Simulation summary

C14 ScFe2 (space group P63/mmc) by r2SCAN meta-GGA → K0 111 GPa
K2NiF4-type barium orthostannate by r2SCAN meta-GGA → mass density 6.59 g/cm³, energy relative to competing phases -31 meV/atom, cohesive energy Ec 5.26 eV/atom [experiment: Ba2SnO4 (I4/mmm): density 6.4 g/cm³ (nanostructure, experimental, nanocrystalline powder, hydrostatic in toluene)]
MgFe(CO3)2 (space group R-3) by r2SCAN+U (remark: the magnetic order is undecided) → total magnetic moment per atom 0.00 μ_B/atom
MgCdGe2As4 (space group I-4) by HSE06 hybrid DFT → calculated lowest direct bandgap 1.11 eV, bandgap calculated with spin–orbit coupling (SOC) 1.04 eV
triclinic Ba24Sr11VO36 (barium strontium vanadium oxide) (space group No. 1) by r2SCAN meta-GGA → shear modulus of elasticity 40 GPa, E 102 GPa
tetragonal Fe-Pt compound Fe8Pt (space group No. 139), Si at an interstitial site by r2SCAN meta-GGA (remark: with the framework broken) → binding energy of a single interstitial Si atom -2.86 eV
tetragonal ordered Sn0.5Ge0.5O2 (space group No. 109) by r2SCAN meta-GGA → K0 218 GPa
triclinic YGa3Al8P12 (yttrium gallium aluminum phosphide) (space group No. 1) by B3LYP → V/N 21.9 A^3/atom
orthorhombic CuHgInTe3 (copper mercury indium telluride) (space group No. 20), neutral Cu-site vacancy, Cu-rich by r2SCAN+rVV10 → formation energy E_f 0.19 eV
CdBe4Te5 (space group I-4m2), (1110) surface by r2SCAN+rVV10 → χ (semilocal DFT) 3.12 eV, ionization energy (IE) calculated with a semilocal XC functional 5.21 eV
(0001)-oriented trigonal SbTe2 surface (space group No. 164) by r2SCAN+rVV10 → work function φ 5.21 eV
monoclinic Sc5Te8 (scandium telluride) (space group No. 12) by r2SCAN+rVV10 → mass density 5.28 g/cm³, energy relative to competing phases 29 meV/atom, cohesive energy Ec 4.52 eV/atom, total DOS at the Fermi energy 0.28 per eV per atom
(001)-oriented monoclinic Tm-Ni-Zn compound TmNi3Zn9 surface (space group No. 12) by RPBE (remark: relaxed again to a volume 8% larger than its try's) → DFT (RPBE) adsorption energy for H* -0.25 eV, DFT (RPBE) adsorption energy for S* -1.29 eV, RPBE adsorption energy difference E_ads(H) − E_ads(S) 1.04 eV
orthorhombic RbLaSiS4 (space group No. 62) by r2SCAN meta-GGA → formation energy per atom -1.71 eV/atom
trigonal Gd3N2Se (space group No. 164) by r2SCAN meta-GGA → K0 123 GPa
tetragonal LaRuGe3 (lanthanum ruthenium germanide) (space group No. 107), (001) surface plane by r2SCAN meta-GGA → surface formation energy 1.28 J/m^2
triclinic Ba24FeZr5O36 (barium iron zirconium oxide) (space group No. 1) by r2SCAN meta-GGA → V/N 18.3 A^3/atom
monoclinic YHf5N6 (yttrium hafnium nitride) (space group No. 12), (10-1) surface plane by r2SCAN meta-GGA → work function φ 1.91 eV
LiTl2Er2W4O16 (space group P1) by r2SCAN+U (remark: 4f moments left out; the magnetic order is undecided) → max. atomic moment 0.36 Bohr magnetons, net magnetization 0.04 T, energy by which FM order is favored over the best competing order 0.0 meV per magnetic atom
CaFeO2 (space group P-421m) by r2SCAN meta-GGA → K0 103 GPa
hexagonal elpasolite Cs2NaAlF6 (space group R-3m) by HSE06 hybrid DFT → calculated lowest direct bandgap 9.23 eV
Bi4SeS5 (space group C2/m), interstitial H by the study of a defect in HSE06 (with r2SCAN+rVV10's lattice and size correction) → HSE06 ΔE_form(H_i, q = +1) at the top of the valence band with the chemical potential taken from H2 gas -0.49 eV
CoTe2 (space group P-3m1) by r2SCAN+rVV10 → V/N 22.5 A^3/atom [experiment: CoTe2 (Pnnm): volume 21.60 Å³/atom (diffraction)]
YCu5Sn (space group Pnma) by r2SCAN meta-GGA → formation energy per atom -0.27 eV/atom
(001)-oriented monoclinic ZnSb2F8 surface (space group No. 12) by r2SCAN+rVV10 → surface formation energy 0.20 J/m^2
orthorhombic ScFe2Si2 (scandium iron silicide) (space group No. 57) by r2SCAN meta-GGA → V/N 13.2 A^3/atom [experiment: volume 13.44 Å³/atom (diffraction)]
tetragonal Pd-Cu-Ga compound Pd6CuGa2 (space group No. 136) by r2SCAN meta-GGA → V/N 14.2 A^3/atom
trigonal Rh3Cu2Sb (rhodium copper antimonide) (space group No. 164) by r2SCAN+rVV10 → K0 210 GPa
orthorhombic LiMgSbO4 (space group No. 74) by HSE06 hybrid DFT → calculated E_gap 4.54 eV
telluronevskite (Bi3TeSe2) (space group P-3m1) by r2SCAN+rVV10 → total magnetic moment per atom 0.00 μ_B/atom
(001)-oriented monoclinic CuHgAuSnTe3S surface (space group No. 8) by r2SCAN+rVV10 → surface formation energy 0.14 J/m^2
Ba3HfTa4O15 (space group Pc) by r2SCAN meta-GGA → total magnetic moment per atom 0.00 μ_B/atom